How well do first-principles methods describe Sn2SbS2I3 (Cmcm)?

Density. Calculations give 5.533 g/cm³ with rev-vdW-DF2. In the lab it is 5.44 g/cm³ (orthorhombic, calculated from X-ray cell).

Band gap. Calculations give 0.65 eV with rev-vdW-DF2 and 0.57 eV with DFT-LDA. In the lab it is 1.65 eV (orthorhombic), 1.5 eV (photoconductivity), 1.77 eV (orthorhombic) and 1.64 eV (powder, diffuse reflectance).